Calculated properties

We ran r²SCAN+D4 on the (010) surface of CdMgSSe in Cm, no. 8 (8.3 Å thick film) and found that its calculated smallest direct gap is 2.784 eV.
We ran HSE06 on the (100) surface of VTiO$_{4}$ in Pmma, no. 51 (7.6 Å thick film) and found that its calculated energy gap is 0.0 eV.
When Al$_{2}$Ga$_{3}$InSb$_{6}$ in C2, no. 5 is calculated with r2SCAN, the calculated largest spacing between adjacent energy levels near the Fermi level is 0.721 eV and the calculated HOMO-LUMO gap is 0.721 eV.
We ran HSE06 on FeAsO$_{4}$ in C2, no. 5 and found that its calculated largest spacing between adjacent energy levels near the Fermi level is 4.458 eV, its calculated HOMO-LUMO gap is 4.458 eV and its largest local magnetic moment (spin contribution) is 4.167 μ_B. As measured, FeAsO4 (P21/c) has an ordered moment of 4.01 μB (for Fe, 4.2 K, time-of-flight neutron powder diffraction).
When wolframite-type NbScO$_{4}$ in P2/c, no. 13 is calculated with HSE06, the calculated largest spacing between adjacent energy levels near the Fermi level is 5.215 eV and the calculated HOMO-LUMO gap is 5.215 eV. Experimentally, it has a band gap of 4.8 eV (monoclinic wolframite-type, powder, UV-vis diffuse reflectance).
When the point defect Sn$_\text{Si}$ (4-fold site) in Ce$_{2}$Si$_{7}$ in Cmmm, no. 65 (substituted fraction x = 1/28) is calculated with r2SCAN, the DOS near E$_{F}$ (about ±0.4 eV) is 0.986 states/eV per atom.
When the point defect F$_\text{O}$ in Ca$_{6}$Ge$_{2}$O in P2$_{1}$/c, no. 14 (substituted fraction x = 1/4) is calculated with HSE06, the energy of substitution is 1.1 eV.
When the neutral point defect Nb$_\text{Al}$ (site 1 of 6) in Al$_{6}$Ni$_{3}$NbTa$_{2}$ in Cm, no. 8 (supercell size: 36 atoms) is calculated with PBEsol, the DOS near E$_{F}$ (about ±0.4 eV) is 0.631 states/eV per atom.